Calculated properties

Q: What does PET-MAD-S 1.6 (machine-learned potential) give for Sc2Pd2AgAu (space group Amm2)?
A: The cell volume per atom is 17.6 Å³ per atom.

Q: What does DFT-r2SCAN give for CsKSeS (space group P3m1, #156)?
A: The cell volume per atom is 38.2 Å³ per atom.

Task: estimate the DFT-r2SCAN result for RhAg intermetallic (space group Pm-3m, #221).
Answer: cell volume per atom 15.7 Å³ per atom

Task: estimate the DFT-PBEsol result for InB4NAs4 (space group R3m) (+1.2% biaxial strain in the (10-10) plane).
Answer: cell volume per atom 14.3 Å³ per atom

Task: estimate the DFT-HSE06 result for AgPt2Cu intermetallic (space group Pmmm, #47).
Answer: cell volume per atom 15.0 Å³ per atom

Task: estimate the DFT (LDA) result for MnS2 (manganese sulfide) (space group P-3m1, #164) (remark: doubtful).
Answer: cell volume per atom 14.9 Å³ per atom
As measured, MnS2 (Pa-3) has a volume of 18.76 Å³/atom (diffraction).

Q: What does rigid-ion Morse (force field) give for MgAl2O4 spinel (space group Fd-3m) (+1.6% uniaxial strain along [110])?
A: The cell volume per atom is 9.4 Å³ per atom.
Experiment gives unstrained MgAl2O4 (Fd-3m) a volume of 9.87 Å³/atom (diffraction).

Q: What does OFR2 give for Hf2NiAl3 intermetallic (space group R-3m, #166)?
A: The cell volume per atom is 15.9 Å³ per atom.

Task: estimate the DFT-PBEsol result for Mg2CuAlSe4 (space group I-42m) (-3% biaxial strain in the (100) plane).
Answer: cell volume per atom 23.1 Å³ per atom

Task: estimate the DFT-r2SCAN result for AgZn2AlTe4 (silver zinc aluminum telluride) (space group I-42m, #121).
Answer: cell volume per atom 29.6 Å³ per atom

Q: What does PET-OMAD-S (machine-learned potential) give for CaTe2 (calcium telluride) (space group I4/mcm, #140)?
A: The cell volume per atom is 29.8 Å³ per atom.

Q: What does rVV10 give for ZnAsS3 (space group C2/m, #12) (+1.5% equibiaxial strain in (001))?
A: The cell volume per atom is 22.1 Å³ per atom.

Q: What does DFT-PBEsol give for Cs2TeCl4Br2 (space group I4/mmm, #139)?
A: The cell volume per atom is 33.1 Å³ per atom.

Task: estimate the DFT-PBEsol result for Ni2P (nickel phosphide) (space group Fm-3m, #225).
Answer: cell volume per atom 11.6 Å³ per atom
Measurements on Ni2P (P-62m) find a volume of 11.17 Å³/atom (diffraction).

Task: estimate the r2SCAN+D3(BJ)-ATM result for CaGaAlSe2S2 (space group P21, #4).
Answer: cell volume per atom 24.2 Å³ per atom

Q: What does DFT-HSE06 give for Ag2Pd2Ni (space group P2/m) (remark: doubtful)?
A: The cell volume per atom is 15.5 Å³ per atom.